First-principles data

[HSE06] Ruddlesden-Popper barium orthostannate (space group I4/mmm): cell volume per atom = 16.4 Å³/atom; vs lab value: volume 16.17 Å³/atom (diffraction)
[rev-vdW-DF2] monoclinic ordered In0.5Al0.5Se0.375S0.625 (space group Pm): cell volume per atom = 25.3 Å³/atom
[MACE-MPA-0 (machine-learned potential)] cubic Co6BPb2 (space group Fm-3m): cell volume per atom = 12.9 Å³/atom
[r2SCAN] rhombohedral In5Ga3NAs7 (space group R3): cell volume per atom = 22.6 Å³/atom
[PBEsol] monoclinic AuAgGe4P4 (space group P2/c): cell volume per atom = 18.9 Å³/atom
[PBEsol] Zr4IrPtNi2Ge8 (space group Cm): cell volume per atom = 16.9 Å³/atom
[r2SCAN+rVV10] SnGeS3 (space group P21/c): cell volume per atom = 24.3 Å³/atom; vs lab value: volume 24.47 Å³/atom (diffraction)
[PBEsol] monoclinic barium molybdate (space group P2_1/m): cell volume per atom = 16.9 Å³/atom; vs lab value: BaMoO4 (I41/a): volume 16.67 Å³/atom (298 K, diffraction)
[r2SCAN] monoclinic ordered ScTiNi4Al0.5Ga1.5 (space group Cm): cell volume per atom = 13.7 Å³/atom
[PBEsol] orthorhombic Ce3In2 (space group Immm): cell volume per atom = 27.1 Å³/atom
[r2SCAN] cubic Ti4Co16CuNi3 (space group P-43m) (remark: doubtful): cell volume per atom = 11.8 Å³/atom
[PET-OMAD-S+D3(BJ) (machine-learned potential)] In2SeS (space group Imm2): cell volume per atom = 26.1 Å³/atom